DFT results

ZrWO5 in No. 6 by GGA-PBEsol (remark: doubtful) => mean electron effective mass 0.64 m_e
CuAu-I ordered In0.5Ga0.5As in No. 115, pressure: 6 GPa by DFT-LDA => volume 22.9 Å³/atom
anatase HfO2, (001) in-plane biaxial strain of -3% by PBE0@PBE => calculated smallest direct gap 7.618 eV; vs measured: unstrained HfO2 (monoclinic, P21/c): smallest direct gap = 5.61 eV (powder, 300 K, diffuse reflectance)
Cu2InGaO4 in P-3m1 by GGA-PBE => elastic constant C33 367.7 GPa, elastic constant C44 23.07 GPa, Poisson's ratio (Hill average) 0.355, longitudinal speed of sound in a polycrystal 5.528 km/s, transverse speed of sound in a polycrystal 2.620 km/s, elastic Debye temperature 374.6 K
ordered Si0.5Ge0.25Sn0.25 in No. 156, (0001) in-plane biaxial strain of -4.5% by GFN1-xTB (tight binding) => volume 23.6 Å³/atom
Ca2ScVO6 in No. 14 by CHGNet 0.3.0 (machine-learned potential) (remark: without LO-TO splitting) => highest zone-center phonon frequency 753 cm-1
Pb3ZrTi2O9 in P4mm by DFT-LDA (remark: doubtful: it includes the strain energy of another functional's geometry) => formation energy -2.65 eV/atom
Li2AsPS6 in No. 8, (100) in-plane biaxial strain of +2% by r²SCAN => calculated smallest direct gap 2.134 eV
BiVC2 in No. 186, (0001) in-plane biaxial strain of -2.4% by PBE+D3(BJ) => lowest optical phonon at the zone centre (negative if imaginary) -27.72 cm⁻¹
ordered Zr0.5Ti0.5O2 in No. 65, (100) in-plane biaxial strain of +0.8% by DFT-LDA => energy relative to the unstrained cell 2.470 meV/atom, mean in-plane stress, positive in tension 4.295 GPa
ThSi in P63/mmc, +3% uniaxial strain along [0001] by GGA-PBEsol => lattice constant a 5.006 Å, lattice constant c 6.124 Å, density 6.499 g/cm³, mean distance to the nearest neighbour 2.890 Å, shortest distance from Th to its first shell of neighbours 2.890 Å, longest distance from Th to its first shell of neighbours 3.062 Å; vs measured: unstrained ThSi (Pnma): density = 9.03 g/cm³
Co2PAs2Cl in No. 4 by GGA-PBEsol (remark: doubtful: the average over energy may be far from the value at the Fermi level itself, and can even change the other way) => density of states within about 0.4 eV of the Fermi level 0.354 states/eV per atom
ZrTaCN in No. 156, (0001) in-plane biaxial strain of -1.5% by GGA-PBE => density of states within about 0.2 eV of the Fermi level 0.235 states/eV per atom, mean Fermi velocity 5.333 10⁵ m/s, energy relative to the unstrained cell 10.48 meV/atom, mean in-plane stress, positive in tension -9.482 GPa
AgBiSbI in No. 160 by r2SCAN+D4 => lowest optical phonon at the zone centre (negative if imaginary) 36.23 cm⁻¹
pyrite-type SnO2 in Pa-3, at 2 GPa by rigid-ion Morse (force field) => volume 11.0 Å³/atom; vs measured: SnO2 (P42/mnm) at ambient pressure: volume = 11.92 Å³/atom (diffraction)
MgIn2HfO6 in No. 164, uniaxial [11-20] strain of +2.25%, laterally clamped by GGA-PBEsol (remark: doubtful) => hole mass (harmonic mean over directions) 1.482 m_e